Simulation summary

Within r2SCAN, Hf5MgN6 [C2/m] is found to have a r2SCAN plasma frequency of 6.06 eV, a r2SCAN resistivity of a square wire of width 8 nm at 300 K of 33.9 μΩ cm, an electrical resistivity due to phonon scattering at 77 K, calculated with Ziman's formula and the r2SCAN functional of 2.68 μΩ cm, a Drude relaxation time at 300 K (r2SCAN) of 6.1 fs, a r2SCAN phonon-limited TCR at 300 K of 0.423 % per K and a resistivity anisotropy ρ_max/ρ_min of 1.63.

Within r2SCAN, K3Ge [P1] is found to have a resistivity scaling figure of merit ρ0 × λ of 67.7 10⁻¹⁶ Ω m², a (ρλ)_min (best transport axis) of 46.3 10⁻¹⁶ Ω m², a ρ × λ (worst-case axis) of 92.5 10⁻¹⁶ Ω m² and a current spin polarization (I_maj − I_min)/(I_maj + I_min) of 0.00 %.

ScAgSe2 [R3m] (temperature: 300, bands: hse06, carriers: holes, doping: 19) was studied in strained cells' stresses (r2SCAN), where its longitudinal elastic modulus (AMSET input) equals 87 GPa.

Within r2SCAN, delafossite CuAlO2 [R-3m] is found to have a fully quasi-harmonic mean linear thermal expansivity at T = 300 K computed with r2SCAN of 6.6 ppm/K, a proportion of the positive part of the thermal expansion coefficient α at 300 K cancelled by phonons with Grüneisen parameter γ < 0, from the r2SCAN functional of 0.00 % and a ratio of lattice thermal conductivity to coefficient of linear thermal expansion at 300 K (r2SCAN) of 9.58 MW/m. As measured, CuAlO2 (R-3m) has a linear thermal expansion coefficient of 11 10⁻⁶/K (delafossite, along a).

ZnSnO2 [P21/c] was studied in r2SCAN with independent particles and HSE06's gap, where its Vd equals 11.9, its polarization anisotropy of the absorption onset equals 0.51 eV, its high-frequency dielectric constant ε∞ in the independent-particle approximation equals 4.45, its theoretical maximum solar cell efficiency for a film 500 nm thick equals 2.1 % and its absorption coefficient at 589 nm equals 0.00 per μm.

Ni3Sn [P63/mmc] (double counting: fixed, bands: r2scan, kelvin: 600) was studied in r2SCAN+DMFT at 600 K with a fixed double counting (remark: with mostly assumed scattering), where its paramagnetic-state electron thermal conductivity at 600 K from dynamical mean-field theory equals 36.0 W/mK.

Within HSE06, AlLiSiS4 [Pc] is found to have a computed min. direct gap of 4.71 eV.

The (010) surface of Mn6Co5Ge [Cmmm] was studied in r2SCAN, where its surface energy σ equals 2.0 J/m^2.

ZnBe2Ni3 [P-3m1] was studied in r2SCAN, where its volume per atom equals 10 Å³ per atom.

The (021) facet of Cs3AsTe4 [Pnma] was studied in r2SCAN+rVV10, where its surface energy σ equals 0.3 J/m^2.

LiMgCoNiGe2 [P4mm] was studied in r2SCAN, where its volume per atom equals 15 Å³ per atom.

WRe8Ru [Amm2] was studied in r2SCAN, where its volume per atom equals 15 Å³ per atom.

Within HSE06, MnZn2O3 [Cmc21] is found to have an enthalpy of formation of -1.7 eV/atom.

The (010) surface of NaAu4Ga2 [P21/c] was studied in r2SCAN+rVV10, where its work function Φ equals 3.9 eV.

Within r2SCAN, CuKO [Cmcm] is found to have a volume per atom of 21 Å³ per atom. In experiments on CuKO (I-4m2), the volume is 19.82 Å³/atom (diffraction).

RhSr3 [C2/m] was studied in r2SCAN+rVV10, where its computed band gap equals 0.0 eV.

ferric oxide [C2/m] was studied in r2SCAN+U, where its crystallographic density Dx equals 4.46 g/cm³. When Fe2O3 (haematite (α), R-3c) is measured, the density is 5.3 g/cm³.

Within Ziman's formula (on r2SCAN's electron-phonon coupling, with PBEsol's spin-orbit correction), ditantalum silicide [I4/mcm] (spin-orbit: if heavy) is found to have a (1/ρ)(dρ/dT) of the phonon-limited resistivity at 300 K in r2SCAN with any SOC correction of 0.363 % per K.

Within r2SCAN+rVV10, the (211) facet of Ru3ThC [Pm-3m] is found to have a work function Φ of 3.8 eV.

InCo2Ta2Sb [P-4m2] (temperature: 300) was studied in Boltzmann equation in r2SCAN+rVV10, where its average lattice thermal conductivity at 300 K (r2SCAN+rVV10) equals 19.7 W/mK, its 300 K lattice thermal conductivity (LTC) in the lowest-κ direction from r2SCAN Boltzmann transport calculations equals 18.94 W/mK, its ratio of maximum to minimum directional lattice thermal conductivity at 300 K from the Boltzmann transport equation with the r2SCAN functional equals 1.06, its average phonon linewidth-to-frequency ratio at 300 K from the Boltzmann transport equation with r2SCAN equals 0.55 % and its relative coherence contribution to the lattice thermal conductivity at 300 K (BTE, r2SCAN) equals 0.49 %.

MnZn4O5 [I-4m2] was studied in r2SCAN+U, where its rigidity modulus equals 37 GPa and its Young modulus equals 102 GPa.

The (0001) surface of Ca2LaN2 [P-3m1] was studied in r2SCAN+rVV10, where its work function Φ equals 3.5 eV.

V2AgKTe2O12 [Cc] was studied in r2SCAN+U, where its enthalpy of formation equals -1.6 eV/atom.

Within r2SCAN, LaNb3O8 [Pmma] (wavelength: 633, thickness: 10) is found to have a lowest plasma energy ħω_p over all polarisations of 0.64 eV, an intermediate-to-maximum principal plasma frequency ratio of 0.19, a spectral width of the transparent region above the lowest plasmon frequency of 0.00 eV, a reflectivity R(λ = 633 nm) of 15 %, a −ε1/ε2 at 633 nm of 0.00 and a perceptual lightness L* of 35.